Simulation summary

Crystal; Symmetry; Functional; Cell volume per atom [Å3/atom]; measured
TiNiSi-type LaPtSn; Pnma; DFT (r2SCAN); 24.2; volume 23.63 Å³/atom (diffraction)
tetragonal CuGe2Hf; P4/nmm; DFT (r2SCAN); 16.1; -
tetragonal FeP2Ti2; I-42d; DFT-PBE; 14.7; -
Cs2SnO2; P212121; r²SCAN+rVV10; 26.8; -
monoclinic BrCl3O3Ta2; Cm; r²SCAN+D4; 22.9; -
trigonal Ba2I6Sn; P31m; r²SCAN+rVV10; 39.3; -
orthorhombic Ge2LiN3; Cmc21; DFT (r2SCAN); 11.0; -
TlRa2TaO6; Fm-3m; DFT (r2SCAN); 15.4; -
Na2MgO2; Pnma; DFT (r2SCAN); 12.8; -
tetragonal La3Sb3Sc; I4/mmm; r²SCAN+rVV10; 32.5; -
Li5TiN3; Imm2; DFT (r2SCAN); 9.4; -
MoAlB MAB phase; Cmcm; DFT-PBEsol; 11.5; volume 11.61 Å³/atom (diffraction)
cubic BiIrZr; F-43m; r²SCAN+rVV10; 22.1; -
rhombohedral CaP2Pa; R-3m; DFT (r2SCAN); 23.8; -
Hf2AsTe4Br; Pm; rev-vdW-DF2; 27.4; -
hexagonal BaHg2Li3; P6/mmm; DFT (r2SCAN); 24.9; -
orthorhombic HgO4S; Pmn21; hybrid DFT (HSE06); 13.2; volume 12.65 Å³/atom (diffraction)
orthorhombic H6HfRu2Zr; Amm2; DFT (r2SCAN); 8.7; -
monoclinic Cu6O12Sr5Th; C2/m; DFT (r2SCAN); 13.2; -
tetragonal As3KNi3OY; P4/nmm; DFT (r2SCAN); 18.0; -
rhombohedral SSiZr; R-3m; DFT (r2SCAN); 20.9; SSiZr (P4/nmm): volume 16.86 Å³/atom (diffraction)
trigonal AlC2Li2Lu; P3m1; r²SCAN+rVV10; 10.7; -
tetragonal Ge2MgY2; P4/mbm; DFT-PBE; 22.6; -
PrBi2AuO4; P4/mmm; DFT (r2SCAN); 17.7; -